Calculated properties

PET-OMAD-S (machine-learned potential) run on PbSnSSe (R3m), Bi substituting for Pb, 1 in 7 finished: substitution energy = 0.58 eV
DFT (PBEsol) run on ordered W₀.₄Mo₀.₆N (#187), neutral W-on-Mo antisite defect (site 1 of 2), 40-atom simulation cell finished: density of states within about 0.4 eV of the Fermi level = 0.538 states/eV per atom
DFT (PBE) run on (111) RuAg₂ surface (#225), slab thickness = 10.8 Å finished: work function = 4.79 eV
optB88-vdW run on (010) orthorhombic MgSiN₂ surface, slab thickness = 9.7 Å finished: electron affinity = 2.61 eV
r2SCAN meta-GGA run on TiSi₂O₆ (#5) (remark: doubtful: it includes the strain energy of another functional's geometry) finished: energy of mixing from SiO2 and TiO2 in the P3221 structure = 8.552 meV/atom
DFT-LDA run on Zn2HfSnO6 (P21/c) finished: computed band gap = 2.45 eV
SevenNet-l3i5 (machine-learned potential) run on (110) AuPt surface (#123), slab thickness = 11.9 Å finished: surface energy = 1.26 J/m2
DFT (PBE) run on (10-10) rhombohedral AlF₃ surface, slab thickness = 5.7 Å finished: computed smallest direct gap = 5.973 eV; vs observed: bulk AlF3 (R-3c): band gap = 11.0 eV (approximate value)
DFT (PBE) run on ordered LiZnAs₀.₅P₀.₅ (#115) (remark: doubtful) finished: static permittivity = 17.8
DFT (PBE) run on InAs finished: volume = 29.4 Å³/atom; vs observed: volume = 27.79 Å³/atom (diffraction)
PBE+D3(BJ) run on ordered MoS₁.₅Se₀.₅ (#156), neutral Mo vacancy (next to 3 S and 3 Se), relative to the pure elements, supercell of 24 atoms finished: defect formation energy = 5.82 eV
DFT (PBE) run on GaAlNP (#25), neutral N vacancy, relative to the pure elements, supercell of 32 atoms finished: defect formation energy = 2.36 eV
BLYP run on CsRbPtI₆ (#216) finished: volume = 44.8 Å³/atom
PBE+D3(BJ) run on ordered InSe₀.₇₅S₀.₂₅ (#8), atomically thin sheet, 1 monolayer (remark: doubtful) finished: ionization energy = 6.04 eV
r2SCAN meta-GGA run on TiSi (#65) finished: lattice constant a = 3.652 Å, lattice constant b = 4.146 Å, lattice constant c = 3.810 Å
DFT (PBE) run on CdHg2ZnTe4 (Pmm2), Ga substituting for Cd, 1 in 4 finished: lattice constant a = 4.593 Å, lattice constant b = 9.205 Å, lattice constant c = 6.557 Å, mean distance from the doped site to its 4 nearest neighbours = 2.731 Å, change in volume per atom = -0.386 %
HSE06@PBE run on Sn₃Se₂S₄ (#2), atomically thin sheet, layer count 2 finished: computed band gap = 1.93 eV
DFT (PBEsol) run on (001) ordered Zr₀.₂Ti₀.₈N surface (#87), slab thickness = 4.3 Å finished: surface energy = 1.52 J/m2
r2SCAN meta-GGA run on Ti5VN6 (C2/m), (100) surface, 12.6 Å film finished: density of states within about 0.2 eV of the Fermi level = 0.440 states/eV per atom
DFT (PBE) run on ordered Mg₀.₆₂₅Zn₀.₃₇₅O (#2), Al atom occupying a Zn lattice site (site 2 of 2), 1-in-6 replacement finished: lattice constant a = 3.046 Å, lattice constant b = 6.742 Å, lattice constant c = 8.071 Å, mean distance from the doped site to its 6 nearest neighbours = 1.980 Å, change in volume per atom = 0.879 %
PBEsol+D3 run on ordered CdS₀.₂₅Te₀.₅Se₀.₂₅ (#25) (remark: doubtful: it includes the strain energy of another functional's geometry) finished: energy of mixing from Cd4SSe3 and Cd4STe3 in the Pmm2 structure = 11.65 meV/atom
PET-OMat-S (machine-learned potential) run on ordered In₀.₅Ga₀.₅N (#156), neutral In vacancy (site 2 of 2), relative to the pure elements, supercell of 32 atoms finished: defect formation energy = 5.53 eV
MACE-MPA-0 (machine-learned potential) run on In₄Ga₃As₇ (#1), neutral In-on-Ga antisite defect (site 2 of 2), relative to the pure elements, supercell of 28 atoms finished: defect formation energy = 0.21 eV
DFT (PBEsol) run on Cu2CdSnO4 (P312), neutral O vacancy (4-fold site), 24-atom cell, from the pure elements finished: defect formation energy = 3.22 eV
r2SCAN+rVV10 run on VNi₃Te₈ (#12) finished: net moment = 0.18 μB/atom
BLYP run on FeCoPt2 (Pmmm), (110) surface, 4.3 Å film (remark: doubtful: it includes the strain energy of another functional's geometry) finished: surface energy = 1.26 J/m2
DFT (PBE) run on Bi2O2S (I4/mmm) finished: lattice constant a = 3.871 Å, lattice constant c = 12.14 Å, density = 8.799 g/cm³, mean distance to the nearest neighbour = 2.511 Å, shortest distance between two atoms = 2.328 Å
DFT (PBEsol) run on (11-20) ordered Ga₀.₅Al₀.₅Sb surface (#160), slab thickness = 4.3 Å finished: electron affinity = 3.83 eV
PET-OMat-S (machine-learned potential) run on (100) PtNiAl₂ surface (#4), slab thickness = 9.5 Å finished: surface energy = 1.55 J/m2
PBE+D4 run on CaMgCl₄ (#12) finished: bulk modulus = 22 GPa
MACE-MPA-0 (machine-learned potential) run on Ta₃WN₄ (#44) finished: volume = 10.6 Å³/atom
DFT (PBE) run on TaNbO₅ (#6) finished: computed widest gap near the Fermi level = 1.885 eV, computed gap between filled and empty levels = 1.885 eV